CdZnSSe in P6₃mc, on the lattice of MgZnSSe by DFT (PBEsol) => theoretical band gap 1.3 eV; vs observed: Cd0.5Zn0.5S0.5Se0.5 (wurtzite, P63mc): band gap 2.45 eV (film, 300 K, optical transmission)